Simulation summary

Q: What does PBEsol give for RhAlCu2 (Pmm2)?
A: The volume is 12.7 Å³ per atom.

Task: estimate the r2SCAN+SOC result for La6As3PSe2 (C2/m).
Answer: calculated band gap 0.00 eV

Q: What does r²SCAN give for CdMgS2 (I-42d)?
A: The volume is 23.9 Å³ per atom.

Task: estimate the r²SCAN result for Fe5CoNi (Cm).
Answer: calculated band gap 0.00 eV

Task: estimate the HSE06 result for Sr2WTiO6 (C2/m) (-2.4% uniaxial strain along [100], other dimensions held).
Answer: calculated band gap 0.00 eV

Task: estimate the MACE-MPA-0 (machine-learned potential) result for CoPtPd5 (R3m) (remark: without LO-TO splitting).
Answer: highest-frequency Γ mode without LO–TO splitting 234 cm^-1

Task: estimate the HSE06 result for MnWC2 (P6_3/mmc) (on the lattice of MnWN2).
Answer: density of electronic states g(E) within roughly 0.2 eV on either side of the Fermi level 0.142 states/eV per atom and largest single-site spin moment (m_max) 3.003 Bohr magnetons

Q: What does TASK give for ordered Zr0.5Ti0.5O2 (P-42_1m) (-1% uniaxial strain along [001])?
A: The calculated minimum direct band gap is 3.275 eV.
Measurements on unstrained Zr0.5Ti0.5O2 (alloy, Pbcn) find a band gap of 3.65 eV (diffuse reflectance at room temperature).

Task: estimate the PET-OMAD-S+D3(BJ) (machine-learned potential) result for C2H6IN (Pbca) (remark: doubtful: it relaxed to a cell whose proportions differ from the given one's by over 8%).
Answer: volume 10.7 Å³ per atom

Q: What does r2SCAN+D3(BJ)-ATM give for Rb2TeSeS4 (P1) (+2.4% uniaxial strain along [001])?
A: The volume is 31.0 Å³ per atom.

Task: estimate the PBEsol result for WPd2Pt (I4/mmm) (+4.5% biaxial strain in the (001) plane).
Answer: density of electronic states g(E) within roughly 0.2 eV on either side of the Fermi level 0.779 states/eV per atom, Fermi velocity averaged over the Fermi surface 3.672 10⁵ m/s, E_strained − E_unstrained 61.00 meV/atom and average of the two in-plane principal stresses (tension taken as positive) 12.93 GPa

Task: estimate the r²SCAN result for Au2CuAgIn4Te8 (Amm2) (+1% biaxial strain in the (001) plane).
Answer: a-axis length 9.114 angstrom, b 9.131 angstrom, lattice parameter c 12.65 angstrom, volumetric mass density 6.450 g/cm3, mean distance to the closest neighbouring atom 2.723 angstrom and minimum first-shell coordination distance d_min of Ag 2.762 angstrom